Relaxed structures from a DFT study of interstitial Ag in BeO (P63mc)

They can include metastable forms and reference structures, such as a clean host or a free molecule. Learned potentials proposed many of the starting structures, and made any amorphous part.

A periodic cell (AgBe52O52, charge -1), relaxed in HSE06:
105
Lattice="6.7271 6.991 0 -2.6908 9.3213 0 4.0363 2.3303 8.741" pbc="T T T"
Be 5.384 6.218 0.014
Be 2.669 6.252 0.041
Be 0.014 10.816 0.039
Be 5.355 10.863 0.016
Be 1.366 13.169 0.033
Be -0.061 6.247 0.068
O -1.33 8.559 1.54
O 3.957 8.561 1.538
O 4.001 13.113 1.529
O 4.033 3.849 1.63
O 2.647 6.239 1.637
O 5.37 6.208 1.617
O 1.315 8.532 1.639
O 6.755 8.544 1.563
O 0.015 10.848 1.64
O 2.666 10.853 1.63
O 1.335 3.883 1.656
O -0.06 6.22 1.686
O 5.362 10.85 1.654
Be 4.085 14.675 2.033
Be 3.96 5.401 2.135
Be 5.343 7.845 2.057
Be -1.34 10.088 2.098
Be 2.676 3.086 2.181
Be 1.305 5.437 2.196
Be -0.039 7.771 2.215
Be 2.667 7.775 2.167
Be 1.338 10.077 2.186
Be 4.013 10.081 2.186
Be 6.72 10.076 2.189
Be 2.676 12.406 2.159
Be 5.34 12.407 2.21
O 5.282 8.273 3.516
O 4.463 14.388 3.472
O 3.652 5.235 3.67
O 8.126 7.777 3.702
O 2.656 3.036 3.833
O 1.255 5.442 3.84
O 2.673 7.776 3.816
O 1.338 10.095 3.833
O 6.773 10.086 3.845
O 3.945 10.171 3.838
O 2.66 12.433 3.811
O 0.037 7.789 3.859
O 5.396 12.295 3.855
Ag 5.355 6.161 4.235
Be 6.676 8.416 4.185
Be 5.204 15.543 4.186
Be 1.332 3.873 4.349
Be 3.977 3.857 4.333
Be 2.614 6.2 4.335
Be 4.006 8.602 4.309
Be -0.021 10.842 4.327
Be 4.071 13.148 4.304
Be 6.672 13.207 4.346
Be 1.335 8.544 4.358
Be 5.388 10.798 4.35
Be 2.651 10.905 4.356
Be 6.637 6.926 5.687
O 4.034 3.906 6.013
O 2.692 6.215 6.009
O 1.328 8.543 6.022
O 9.414 8.542 6.02
O 4.014 8.557 6.028
O 5.38 10.83 6.019
O 2.668 10.883 6.015
O 8.066 10.867 6.018
O 4.047 13.177 6.027
O 6.703 13.202 6.014
O 6.728 8.477 6.15
O 5.332 15.566 6.182
Be 2.694 3.122 6.537
Be 2.675 7.761 6.538
Be 1.343 10.094 6.541
Be 4.013 10.106 6.541
Be 6.724 10.093 6.55
Be 2.679 12.43 6.527
Be 5.386 12.386 6.54
Be 8.065 12.433 6.532
Be 6.72 14.742 6.548
Be 4.038 5.456 6.597
O 5.472 6.275 6.616
Be 8.174 7.822 6.699
Be 5.242 7.867 6.782
Be 4.051 14.589 6.774
O 3.977 5.419 8.243
O 2.691 7.755 8.185
O 4.017 10.1 8.184
O 6.71 10.101 8.181
O 9.404 10.088 8.178
O 2.689 12.434 8.164
O 5.381 12.393 8.192
O 8.056 12.434 8.172
O 6.72 14.727 8.178
O 8.057 17.078 8.178
O 6.777 5.355 8.344
O 8.069 7.769 8.275
O 5.331 7.859 8.356
Be 4.03 3.881 8.708
Be 5.364 6.209 8.721
Be 2.685 10.883 8.685
Be 5.364 10.859 8.739
Be 8.042 10.887 8.688
Be 6.716 13.183 8.732
Be 8.059 15.492 8.685

A periodic cell (AgBe52O52, charge -2, net moment 1 μB), relaxed in HSE06:
105
Lattice="6.7271 6.991 0 -2.6908 9.3213 0 4.0363 2.3303 8.741" pbc="T T T"
Be -0.009 1.606 -0.001
Be 1.392 8.578 0.032
Be 2.651 10.97 0.009
Ag 5.536 6.012 0.099
Be 2.617 6.1 0.083
Be 4.034 8.898 0.186
O 1.358 3.894 1.652
O 4.032 3.88 1.666
O -0.005 6.225 1.655
O 2.678 6.213 1.705
O -1.333 8.523 1.658
O 6.729 8.544 1.664
O 1.359 8.554 1.675
O 4.036 8.625 1.749
O -0.001 10.853 1.653
O 2.694 10.907 1.665
O 5.395 10.882 1.661
O 4.056 13.204 1.664
Be 2.698 3.098 2.177
Be 1.334 5.451 2.193
O 5.393 6.2 2.186
Be 0.01 7.772 2.196
Be 2.703 7.776 2.213
Be -1.352 10.074 2.182
Be 1.362 10.102 2.182
Be 6.74 10.098 2.179
Be 5.394 12.434 2.2
Be 2.693 12.458 2.196
Be 4.023 5.426 2.288
Be 5.381 7.776 2.272
Be 4.049 10.158 2.255
Be 4.07 14.742 2.311
O 2.697 3.09 3.802
O 1.34 5.475 3.805
O 8.076 7.746 3.807
O 0.028 7.767 3.822
O 2.721 7.763 3.848
O 1.401 10.081 3.79
O 6.747 10.108 3.803
O 2.703 12.44 3.837
O 5.402 12.422 3.847
O 3.978 5.394 3.931
O 5.372 7.825 3.9
O 4.066 10.128 3.865
O 4.103 14.709 3.929
Be 1.358 3.922 4.297
Be 5.391 6.205 4.343
Be 0.033 10.833 4.311
Be 4.026 3.857 4.417
Be 2.686 6.212 4.408
Be 1.368 8.528 4.356
Be 6.734 8.542 4.353
Be 4.048 8.567 4.412
Be 2.719 10.892 4.368
Be 5.427 10.877 4.41
Be 4.058 13.186 4.424
Be 6.732 13.219 4.382
Be 5.41 15.525 4.435
O 6.661 8.532 5.92
O 0.152 10.789 5.86
O 8.085 11.024 5.861
O 4.057 3.857 6.027
O 2.711 6.224 6.044
O 5.392 6.202 6.026
O 1.378 8.483 5.969
O 4.037 8.554 6.044
O 2.773 10.877 5.976
O 5.441 10.878 6.033
O 4.045 13.165 6.047
O 6.733 13.216 6.019
O 5.404 15.444 5.994
Be 5.401 7.758 6.545
Be 1.45 10.04 6.474
Be 6.975 10.007 6.504
Be 9.26 10.018 6.494
Be 8.078 12.475 6.542
Be 6.714 14.786 6.536
Be 4.057 5.408 6.559
Be 2.713 7.763 6.568
Be 4.113 10.111 6.563
Be 2.684 12.404 6.554
Be 5.408 12.413 6.563
Be 4.075 14.759 6.552
Be 8.101 8.171 6.691
Be 8.205 9.607 8.01
O 1.806 9.833 8.01
O 7.616 7.47 8.083
O 6.677 5.314 8.221
O 4.101 5.49 8.219
O 2.748 7.7 8.219
O 5.304 7.792 8.224
O 4.169 10.12 8.224
O 9.324 10.683 8.154
O 2.664 12.384 8.212
O 5.39 12.444 8.23
O 8.009 12.618 8.227
O 6.72 14.804 8.207
O 6.787 10.199 8.337
Be 5.407 6.223 8.725
Be 4.028 8.561 8.738
Be 2.775 10.83 8.718
Be 4.004 13.152 8.74
Be 9.466 13.214 8.738
Be 5.306 15.467 8.718
Be 8.152 15.473 8.713

A periodic cell (AgBe52O52, charge -3), relaxed in HSE06 with forces of up to 0.17 eV/Å left:
105
Lattice="6.7271 6.991 0 -2.6908 9.3213 0 4.0363 2.3303 8.741" pbc="T T T"
Be 0.028 1.552 0.027
Be 1.337 3.885 0.01
Be 2.701 6.243 0.028
Be 5.408 6.243 0.015
Be -1.329 8.542 0.023
Be 1.366 8.581 0.035
Be 2.722 10.891 0.034
Be 5.36 10.9 0.037
O -1.355 5.523 0.051
Be 0.02 6.262 0.116
Be 4.044 8.558 0.059
Be 0.013 10.889 0.051
Be 1.313 13.232 0.074
Be 4.011 13.253 0.144
O 1.355 3.881 1.634
O 2.73 6.233 1.646
O 5.435 6.269 1.613
O -1.342 8.576 1.649
O 4.01 3.883 1.661
O 0.095 6.306 1.72
O 4.069 8.547 1.689
O 1.377 8.593 1.662
O 6.762 8.561 1.676
O 5.413 10.841 1.748
O 0.015 10.901 1.691
O 2.706 10.912 1.69
O 3.962 13.287 1.78
Be 5.401 12.47 2.144
Be 2.697 3.142 2.235
Be 1.379 5.442 2.159
Be 4.108 5.448 2.167
Be 0.013 7.834 2.183
Be 2.732 7.781 2.207
Be 5.416 7.785 2.198
Be -1.323 10.123 2.214
Be 1.38 10.135 2.231
Be 4.057 10.124 2.218
Be 6.745 10.114 2.229
Be 2.673 12.465 2.31
Be 4.037 14.803 2.254
O 4.358 5.367 3.641
O 1.274 5.352 3.689
O -0.083 7.891 3.746
O 2.759 7.846 3.79
O 5.457 7.787 3.822
O 4.072 10.138 3.839
O 5.41 12.48 3.841
O 2.687 3.143 3.867
O 8.097 7.832 3.859
O 1.362 10.138 3.852
O 6.741 10.114 3.877
O 2.757 12.387 3.893
O 4.111 14.809 3.88
Be 5.42 6.22 4.336
Be 4.116 8.59 4.347
Be 1.357 3.926 4.402
Be 1.298 8.467 4.381
Be 6.755 8.591 4.401
Be 0.043 10.924 4.399
Be 2.714 10.892 4.39
Be 5.407 10.957 4.373
Be 4.046 13.209 4.376
Be 6.844 13.344 4.356
Be 5.379 15.607 4.395
Be 3.817 4.189 4.544
Be 2.237 6.403 4.527
O 2.99 5.334 5.397
O 4.402 8.77 5.905
Be 7.831 14.109 5.905
O 5.391 6.232 6.019
O 0.936 8.711 5.975
O 6.796 8.622 6.056
O 9.41 8.607 6.059
O 2.73 10.803 6.06
O 8.052 10.873 6.089
O 5.429 11.009 6.054
O 3.991 13.22 6.063
O 6.424 13.497 6.117
O 5.207 15.677 6.068
O 4.155 3.705 6.174
Be 4.109 5.34 6.514
Be 5.475 7.818 6.55
Be 8.541 12.409 6.489
Be 2.722 3.113 6.604
Be 8.069 7.862 6.588
Be 1.321 10.114 6.574
Be 4.126 10.15 6.56
Be 6.733 10.176 6.594
Be 2.752 12.347 6.605
Be 5.348 12.52 6.608
Be 3.976 14.773 6.568
Ag 2.984 7.511 6.668
Be 6.421 14.97 6.734
O 4.068 5.406 8.247
O 6.724 5.446 8.228
O 5.4 7.784 8.231
O 8.083 7.8 8.24
O 4.071 10.119 8.234
O 6.727 10.116 8.245
O 9.427 10.111 8.249
O 8.082 17.105 8.227
O 2.736 12.41 8.27
O 5.382 12.459 8.265
O 6.688 14.828 8.311
O 8.067 12.389 8.353

A periodic cell (AgBe52O52, charge -4, net moment 1 μB), relaxed in HSE06 with forces of up to 0.15 eV/Å left:
105
Lattice="6.7271 6.991 0 -2.6908 9.3213 0 4.0363 2.3303 8.741" pbc="T T T"
O -1.359 5.514 0.029
Be 2.699 6.244 0.032
Be 5.418 6.251 0.015
Be -1.325 8.542 0.023
Be 1.368 8.584 0.028
Be 0.013 10.891 0.049
Be 0.048 1.556 0.065
Be 1.368 3.881 0.051
Be 0.013 6.25 0.105
Be 4.052 8.565 0.065
Be 2.72 10.89 0.05
Be 1.324 13.228 0.067
Be 4.016 13.241 0.137
O 5.446 6.276 1.605
O -1.339 8.577 1.648
O 1.384 3.9 1.671
O 4.017 3.878 1.651
O 2.732 6.235 1.653
O 0.085 6.314 1.704
O 4.078 8.544 1.694
O 6.77 8.547 1.716
O 1.38 8.596 1.656
O 0.017 10.898 1.691
O 2.7 10.915 1.703
O 5.422 10.856 1.781
O 3.963 13.286 1.772
Be 5.396 12.449 2.136
Be 2.704 3.142 2.242
Be 4.124 5.446 2.151
Be 1.365 5.453 2.168
Be 0.015 7.839 2.179
Be 2.739 7.788 2.204
Be 5.422 7.785 2.211
Be -1.319 10.123 2.231
Be 4.078 10.137 2.208
Be 6.745 10.128 2.232
Be 1.381 10.133 2.255
Be 2.676 12.465 2.312
Be 4.038 14.8 2.256
O 4.44 5.332 3.595
O 1.194 5.372 3.687
O -0.096 7.911 3.737
O 2.771 7.844 3.774
O 5.458 7.787 3.833
O 4.069 10.136 3.84
O 5.379 12.485 3.837
O 2.691 3.14 3.858
O 8.099 7.839 3.873
O 1.361 10.147 3.864
O 6.746 10.119 3.893
O 2.761 12.378 3.889
O 4.127 14.815 3.884
Be 5.428 6.216 4.343
Be 4.114 8.594 4.34
Be 1.378 3.96 4.429
Be 1.3 8.342 4.443
Be 6.756 8.604 4.409
Be 0.053 10.93 4.407
Be 2.707 10.886 4.39
Be 5.408 10.959 4.36
Be 4.032 13.213 4.38
Be 6.775 13.367 4.359
Be 5.38 15.621 4.403
Be 3.828 4.199 4.511
Be 2.184 6.4 4.492
O 2.97 5.321 5.229
O 4.389 8.784 5.899
Be 7.808 14.008 5.924
O 5.374 6.234 6.013
O 0.959 8.683 6.028
O 6.344 13.539 6.027
O 6.784 8.628 6.064
O 9.415 8.607 6.068
O 2.721 10.812 6.066
O 8.069 10.851 6.098
O 5.43 11.017 6.053
O 3.964 13.225 6.069
O 5.199 15.703 6.074
O 4.133 3.725 6.161
Be 3.982 5.367 6.479
Be 2.72 3.144 6.623
Ag 2.994 7.472 6.628
Be 5.456 7.811 6.551
Be 8.066 7.88 6.593
Be 1.317 10.11 6.58
Be 4.122 10.162 6.554
Be 6.744 10.185 6.595
Be 2.722 12.366 6.605
Be 8.671 12.387 6.56
Be 5.335 12.531 6.593
Be 3.953 14.783 6.569
Be 6.415 14.98 6.716
O 6.746 5.449 8.23
O 5.407 7.785 8.238
O 8.088 7.805 8.247
O 4.071 10.117 8.227
O 8.087 17.104 8.233
O 6.728 10.115 8.252
O 9.439 10.114 8.27
O 2.74 12.402 8.272
O 5.382 12.464 8.253
O 6.69 14.818 8.298
O 4.164 5.378 8.393
O 8.033 12.388 8.399
Be 9.441 13.192 8.563

A periodic cell (AgBe52O52, charge -5), relaxed in HSE06:
105
Lattice="6.7271 6.991 0 -2.6908 9.3213 0 4.0363 2.3303 8.741" pbc="T T T"
Be 2.704 6.247 0.036
Be 5.434 6.242 0.014
Be -1.322 8.533 0.014
Be 1.375 8.585 0.025
Be 0.019 10.892 0.046
Be 2.751 10.889 0.042
Be 0.061 1.55 0.101
Be 1.388 3.883 0.09
Be 0.007 6.216 0.099
Be 4.072 8.568 0.076
Be 1.337 13.224 0.067
Be 4.053 13.194 0.117
O 4.03 3.875 1.649
O 5.454 6.27 1.603
O -1.341 8.579 1.637
O 1.416 3.915 1.705
O 2.737 6.239 1.659
O 0.082 6.317 1.695
O 4.084 8.539 1.707
O 1.383 8.604 1.651
O 0.014 10.899 1.687
O 2.704 10.918 1.7
O 6.772 8.526 1.752
O 3.984 13.281 1.755
O 5.43 10.87 1.907
Be 4.133 5.442 2.147
Be 1.361 5.457 2.177
Be 0.013 7.847 2.163
Be 2.739 7.796 2.208
Be 5.423 7.779 2.225
Be -1.315 10.121 2.246
Be 4.09 10.145 2.215
Be 6.751 10.133 2.238
Be 5.402 12.434 2.155
Be 2.715 3.144 2.253
Be 1.384 10.147 2.261
Be 2.694 12.461 2.303
Be 4.045 14.795 2.252
O 4.469 5.32 3.582
O 1.153 5.37 3.685
O -0.119 7.94 3.709
O 2.758 7.848 3.771
O 5.449 7.784 3.844
O 1.355 10.203 3.849
O 5.363 12.5 3.846
O 2.69 3.15 3.861
O 8.098 7.849 3.887
O 4.051 10.13 3.858
O 6.753 10.112 3.92
O 2.778 12.383 3.879
O 4.131 14.824 3.885
Be 4.1 8.596 4.346
Be 5.406 10.962 4.339
Be 1.376 3.972 4.446
Be 5.429 6.217 4.351
Be 6.753 8.606 4.423
Be 0.057 10.944 4.419
Be 2.699 10.892 4.387
Be 4.031 13.222 4.387
Be 6.745 13.407 4.352
Be 5.378 15.634 4.412
Be 3.828 4.203 4.497
Be 2.136 6.394 4.481
Be 1.268 8.242 4.475
O 2.958 5.332 5.167
O 4.403 8.792 5.902
Be 7.763 13.945 5.919
O 5.355 6.235 6.015
O 0.924 8.697 6.002
O 6.275 13.57 5.976
O 4.135 3.727 6.127
O 6.777 8.63 6.079
O 9.413 8.626 6.082
O 2.717 10.816 6.067
O 8.066 10.848 6.098
O 5.426 11.024 6.054
O 3.944 13.23 6.075
O 5.178 15.719 6.087
Be 3.898 5.35 6.427
Be 2.719 3.204 6.642
Ag 2.969 7.522 6.573
Be 5.447 7.801 6.561
Be 8.067 7.894 6.599
Be 1.307 10.109 6.567
Be 4.121 10.168 6.552
Be 6.746 10.194 6.593
Be 2.711 12.371 6.603
Be 8.69 12.412 6.579
Be 5.325 12.537 6.584
Be 3.932 14.79 6.577
Be 6.411 14.985 6.705
O 6.758 5.45 8.236
O 5.418 7.78 8.245
O 4.076 10.109 8.226
O 5.392 12.466 8.245
O 8.099 17.084 8.226
Be 2.792 6.092 8.283
O 8.096 7.808 8.256
O 6.735 10.117 8.257
O 9.456 10.108 8.287
O 2.745 12.394 8.27
O 6.695 14.815 8.293
O 8.052 12.381 8.43
O 4.211 5.364 8.534
O 2.703 7.769 8.74

A periodic cell (AgBe52O52, charge +3, net moment 2 μB), relaxed in HSE06 with forces of up to 0.23 eV/Å left:
105
Lattice="6.7271 6.991 0 -2.6908 9.3213 0 4.0363 2.3303 8.741" pbc="T T T"
O -0.913 8.849 1.52
O 1.353 3.924 1.645
O -0.055 6.259 1.637
O 2.613 6.255 1.62
O 5.114 6.367 1.569
O 6.766 8.543 1.642
O 1.437 8.554 1.639
O 4.058 8.575 1.638
O 2.676 10.796 1.617
O 5.415 10.839 1.636
O 0.079 11.008 1.645
O 3.975 12.845 1.556
O 4.081 3.945 1.661
Ag 4.223 14.793 1.845
Be 3.867 5.492 2.063
Be 2.612 12.261 2.057
Be 2.689 3.174 2.183
Be 1.3 5.464 2.167
Be 0.146 7.809 2.18
Be 2.725 7.805 2.175
Be 5.386 7.893 2.195
Be 1.347 10.09 2.167
Be 4.051 10.103 2.167
Be 6.758 10.105 2.171
Be -1.235 10.256 2.184
Be 5.429 12.338 2.183
Be 2.679 13.985 3.407
O 2.669 3.121 3.841
O 4.101 5.424 3.805
O 1.359 5.464 3.817
O 0.005 7.792 3.822
O 2.712 7.782 3.83
O 5.396 7.817 3.829
O 8.086 7.782 3.827
O 1.354 10.123 3.834
O 4.034 10.136 3.823
O 6.739 10.113 3.819
O 5.409 12.431 3.822
O 2.684 12.51 3.814
O 3.954 14.723 3.94
Be 1.32 3.911 4.371
Be 2.638 6.269 4.382
Be 1.363 8.567 4.368
Be 4.034 8.591 4.37
Be 6.753 8.59 4.376
Be 2.697 10.834 4.382
Be 0.003 10.883 4.377
Be 5.408 10.864 4.368
Be 6.755 13.223 4.368
Be 5.462 15.598 4.404
Be 3.88 3.826 4.497
Be 5.362 6.415 4.51
Be 4.187 13.109 4.507
O 4.032 3.908 6.036
O 2.708 6.231 5.992
O 1.355 8.573 6.026
O 4.047 8.571 5.998
O 6.736 8.568 6.008
O 9.435 8.561 6.036
O 2.695 10.905 6.014
O 5.399 10.896 5.998
O 8.082 10.899 6.003
O 4.062 13.215 6.047
O 6.739 13.222 6
O 5.387 15.556 6.002
O 5.38 6.257 6.055
Be 2.717 7.784 6.531
Be 8.063 7.789 6.536
Be 1.362 10.119 6.484
Be 4.073 10.114 6.529
Be 6.743 10.123 6.54
Be 8.083 12.446 6.541
Be 6.727 14.761 6.528
Be 2.675 3.136 6.564
Be 4.032 5.471 6.583
Be 5.387 7.824 6.578
Be 5.418 12.427 6.573
Be 2.7 12.463 6.559
Be 4.05 14.791 6.572
O 4.049 5.458 8.203
O 6.741 5.482 8.198
O 2.71 7.767 8.168
O 5.375 7.798 8.202
O 8.059 7.786 8.176
O 4.087 10.111 8.158
O 6.756 10.121 8.182
O 9.432 10.136 8.186
O 5.389 12.436 8.197
O 8.087 12.449 8.183
O 2.717 12.501 8.164
O 6.704 14.754 8.164
O 8.103 17.111 8.353
Be 9.341 8.616 8.629
Be 2.877 11.006 8.646
Be 8.07 15.42 8.63
Be 4.058 3.917 8.724
Be 5.385 6.247 8.73
Be 4.035 8.568 8.71
Be 6.697 8.584 8.694
Be 5.43 10.889 8.722
Be 8.082 10.91 8.717
Be 6.73 13.179 8.695
Be 9.435 13.202 8.721
Be 4.073 13.266 8.728
Be 5.385 15.562 8.681

A periodic cell (AgBe52O52, charge +3), relaxed in DD-RSH-CAM with forces of up to 0.41 eV/Å left:
105
Lattice="6.7271 6.991 0 -2.6908 9.3213 0 4.0363 2.3303 8.741" pbc="T T T"
Be 0.02 1.564 0.026
Be 1.359 3.864 0.026
Be -0.053 6.233 0.026
Be 4.072 8.522 0.027
Be 1.305 8.564 0.03
Be 0.003 10.87 0.029
Be 5.379 10.857 0.023
Be -1.307 8.562 0.054
Be 2.712 10.809 0.061
Be 4.045 13.181 0.066
Be 5.521 6.232 0.154
Be 1.398 13.063 0.167
Be 2.488 6.312 0.271
O 1.347 3.902 1.654
O -0.006 6.21 1.656
O 5.414 6.224 1.74
O -1.338 8.545 1.692
O 1.348 8.534 1.665
O 4.025 8.53 1.654
O 6.726 8.548 1.672
O -0.008 10.876 1.679
O 2.689 10.853 1.687
O 5.368 10.876 1.654
O 4.029 13.197 1.685
O 4.041 3.837 1.756
O 2.655 6.225 1.771
Be 2.672 3.117 2.206
Be 4.047 5.422 2.248
Be -0.002 7.756 2.18
Be 2.698 7.787 2.232
Be 5.367 7.774 2.202
Be -1.351 10.102 2.168
Be 1.344 10.1 2.178
Be 4.035 10.092 2.197
Be 6.716 10.122 2.166
Be 2.7 12.401 2.25
Be 5.367 12.421 2.203
Be 4.033 14.737 2.215
Be 1.306 5.423 2.254
O 2.668 3.141 3.848
O 5.332 7.77 3.816
O 6.708 10.139 3.796
O 1.315 5.444 3.878
O 4.017 5.44 3.877
O -0.016 7.779 3.852
O 2.674 7.771 3.86
O 8.068 7.767 3.886
O 1.318 10.092 3.853
O 4.016 10.102 3.85
O 2.68 12.42 3.885
O 5.363 12.447 3.851
O 3.999 14.744 3.853
Be 6.649 8.592 4.23
Be 0.002 10.963 4.226
Be 5.303 15.485 4.222
Be 1.369 8.521 4.256
Be 5.348 10.902 4.344
Be 1.316 3.897 4.366
Be 4.034 3.899 4.395
Be 2.67 6.204 4.395
Be 5.347 6.225 4.364
Be 4.002 8.564 4.361
Be 2.691 10.885 4.391
Be 4.015 13.195 4.395
Be 6.702 13.19 4.395
Be 6.633 16.365 5.699
O 6.378 8.738 5.796
O 2.656 6.224 6.05
O 5.368 6.251 6.035
O 1.206 8.607 6.045
O 3.905 8.569 6.03
O 8.048 10.848 6.032
O 5.315 10.946 6.022
O 5.43 15.488 6.015
O 6.808 17.845 6.007
O 4.021 3.898 6.053
O 2.703 10.908 6.056
O 4.017 13.236 6.053
O 6.714 13.166 6.057
Be 5.178 7.783 6.48
Be 6.622 10.247 6.474
Be 2.706 3.159 6.586
Be 4.015 5.444 6.581
Be 2.659 7.742 6.594
Be 4.017 10.129 6.574
Be 5.336 12.445 6.587
Be 8.07 12.403 6.587
Be 2.689 12.462 6.59
Be 3.98 14.733 6.586
Be 1.491 10.197 6.703
Be 6.714 14.574 6.705
Ag 7.559 8.067 7.027
O 4.048 5.444 8.224
O 6.762 5.449 8.228
O 2.68 7.762 8.217
O 5.444 7.779 8.191
O 6.758 10.005 8.19
O 4.049 10.095 8.228
O 9.436 10.058 8.228
O 2.705 12.434 8.24
O 5.384 12.41 8.238
O 8.078 12.383 8.226
O 6.749 14.687 8.272
O 8.135 17.089 8.272
O 8.273 7.641 8.639

A periodic cell (AgBe52O52, charge +2, net moment 1 μB), relaxed in DD-RSH-CAM with forces of up to 0.20 eV/Å left:
105
Lattice="6.7271 6.991 0 -2.6908 9.3213 0 4.0363 2.3303 8.741" pbc="T T T"
Be 0.043 1.579 0.013
Be 1.342 3.858 0.017
Be 0.014 6.198 0.006
Be 1.381 8.584 0.028
Be 0.013 10.872 0.01
Be 2.689 10.925 0.016
Be 5.422 10.869 0.017
Be 1.328 13.177 0.01
Be 2.54 6.12 0.117
Be 4.052 8.748 0.113
Ag 3.141 15.296 0.351
O -1.367 8.537 1.647
O 4.037 13.261 1.641
O 1.343 3.885 1.663
O 4.031 3.932 1.653
O -0.001 6.224 1.65
O 2.662 6.216 1.69
O 6.705 8.534 1.659
O 1.366 8.559 1.651
O 4.036 8.594 1.688
O -0.005 10.879 1.655
O 2.688 10.918 1.657
O 5.387 10.892 1.662
O 5.278 6.288 2.139
Be 2.687 3.111 2.19
Be 1.314 5.436 2.221
Be 0.017 7.765 2.188
Be 2.692 7.787 2.223
Be -1.348 10.102 2.191
Be 1.35 10.121 2.192
Be 6.726 10.111 2.193
Be 4.032 10.154 2.215
Be 5.395 12.442 2.193
Be 2.689 12.465 2.188
Be 3.954 5.439 2.342
Be 5.354 7.858 2.343
Be 4.099 14.734 2.394
O 2.698 3.11 3.846
O 1.336 5.448 3.849
O 0.006 7.771 3.82
O 2.707 7.773 3.845
O 8.075 7.771 3.85
O 1.349 10.112 3.837
O 4.04 10.124 3.835
O 6.734 10.114 3.837
O 5.382 12.444 3.834
O 2.702 12.461 3.825
O 3.99 5.426 3.942
O 5.383 7.839 3.946
O 4.069 14.751 3.943
Be 1.348 3.903 4.339
Be 1.355 8.536 4.342
Be 0.006 10.881 4.34
Be 2.709 10.906 4.339
Be 5.378 10.9 4.343
Be 4.054 3.887 4.379
Be 2.673 6.223 4.415
Be 5.37 6.238 4.413
Be 4.027 8.581 4.41
Be 6.737 8.575 4.376
Be 4.047 13.195 4.413
Be 6.725 13.214 4.373
Be 5.413 15.53 4.385
O 4.082 3.895 6.018
O 2.695 6.211 6.048
O 1.358 8.51 5.96
O 4.038 8.563 6.047
O 6.746 8.578 6.026
O 2.74 10.903 5.959
O 5.389 10.902 6.002
O 8.076 10.887 6.002
O 4.051 13.204 6.049
O 6.733 13.213 6.027
O 5.398 15.515 6.018
O 5.394 6.23 6.055
O 9.416 8.559 6.062
Be 2.76 3.185 6.41
Be 8.056 7.693 6.419
Be 1.452 10.052 6.426
Be 6.69 10.152 6.404
Be 2.709 7.757 6.546
Be 4.065 10.11 6.535
Be 2.721 12.421 6.544
Be 6.753 14.759 6.536
Be 4.054 5.451 6.562
Be 5.372 7.773 6.562
Be 5.395 12.451 6.562
Be 8.074 12.461 6.559
Be 4.037 14.748 6.564
Be 8.14 9.298 7.843
O 1.77 9.877 7.952
O 7.917 7.802 8.125
O 9.326 10.237 8.119
O 4.056 5.411 8.222
O 6.738 5.429 8.222
O 2.758 7.695 8.206
O 5.354 7.742 8.225
O 4.182 10.097 8.204
O 6.847 10.063 8.203
O 2.697 12.398 8.208
O 5.412 12.436 8.22
O 8.065 12.495 8.224
O 6.746 14.809 8.202
Be 2.869 10.842 8.677
Be 8.189 15.432 8.676

A periodic cell (AgBe52O52, charge +1), relaxed in DD-RSH-CAM:
105
Lattice="6.7271 6.991 0 -2.6908 9.3213 0 4.0363 2.3303 8.741" pbc="T T T"
Be 0.027 1.566 0.002
Be 1.338 3.856 0.012
Be 0 6.202 0.01
Be 1.38 8.587 0.033
Be 0.005 10.872 0.009
Be 2.683 10.943 0.018
Be 5.42 10.868 0.019
Be 1.326 13.199 0.001
Be 2.523 6.113 0.097
Be 4.049 8.762 0.093
Ag 5.715 6.043 0.252
O 1.35 3.883 1.662
O 4.038 3.923 1.652
O 0.01 6.219 1.658
O 2.683 6.213 1.678
O -1.318 8.536 1.671
O 6.717 8.529 1.656
O 1.384 8.559 1.656
O 4.051 8.577 1.677
O 0.005 10.88 1.656
O 2.694 10.908 1.661
O 5.394 10.876 1.665
O 4.063 13.219 1.666
Be 2.698 3.112 2.187
Be 1.329 5.436 2.215
O 5.36 6.24 2.203
Be 0.022 7.768 2.194
Be 2.708 7.78 2.216
Be -1.337 10.088 2.188
Be 1.356 10.12 2.196
Be 4.041 10.139 2.215
Be 6.731 10.098 2.188
Be 5.394 12.437 2.197
Be 2.707 12.463 2.187
Be 4.011 5.44 2.329
Be 5.381 7.807 2.33
Be 4.076 14.746 2.343
O 2.697 3.106 3.846
O 1.34 5.45 3.842
O 0.023 7.768 3.83
O 2.712 7.773 3.846
O 1.349 10.112 3.844
O 4.038 10.123 3.838
O 6.735 10.116 3.83
O 5.394 12.434 3.843
O 2.703 12.456 3.83
O 3.979 5.417 3.942
O 8.077 7.771 3.854
O 5.381 7.852 3.943
O 4.098 14.732 3.942
Be 1.346 3.906 4.332
Be 5.379 10.897 4.347
Be 4.053 3.885 4.378
Be 2.678 6.221 4.412
Be 5.385 6.229 4.354
Be 1.36 8.54 4.356
Be 4.03 8.581 4.412
Be 6.731 8.577 4.369
Be 0.004 10.88 4.358
Be 2.705 10.905 4.351
Be 4.056 13.197 4.407
Be 6.73 13.215 4.374
Be 5.416 15.52 4.379
O 4.08 3.897 6.012
O 2.691 6.215 6.048
O 5.393 6.231 6.039
O 1.355 8.516 5.975
O 6.725 8.587 6.004
O 2.734 10.904 5.971
O 5.383 10.903 6.006
O 8.058 10.904 5.977
O 6.729 13.219 6.029
O 5.396 15.516 6.013
O 4.029 8.565 6.052
O 9.398 8.571 6.078
O 4.048 13.202 6.05
Be 2.741 3.211 6.414
Be 8.025 7.696 6.421
Be 6.687 10.153 6.408
Be 1.468 10.045 6.502
Be 6.748 14.769 6.548
Be 4.056 5.454 6.556
Be 2.701 7.762 6.57
Be 5.363 7.772 6.551
Be 4.056 10.112 6.56
Be 2.716 12.42 6.555
Be 5.392 12.453 6.564
Be 8.068 12.469 6.559
Be 4.033 14.75 6.556
Be 8.15 9.292 7.856
O 1.831 9.845 7.998
O 7.823 7.78 8.07
O 9.296 10.33 8.062
O 4.058 5.413 8.219
O 6.731 5.425 8.218
O 2.754 7.68 8.219
O 5.328 7.739 8.22
O 4.196 10.103 8.217
O 6.844 10.068 8.191
O 2.696 12.401 8.21
O 5.41 12.44 8.221
O 8.049 12.516 8.223
O 6.736 14.816 8.204
Be 2.836 10.826 8.72
Be 8.189 15.473 8.718
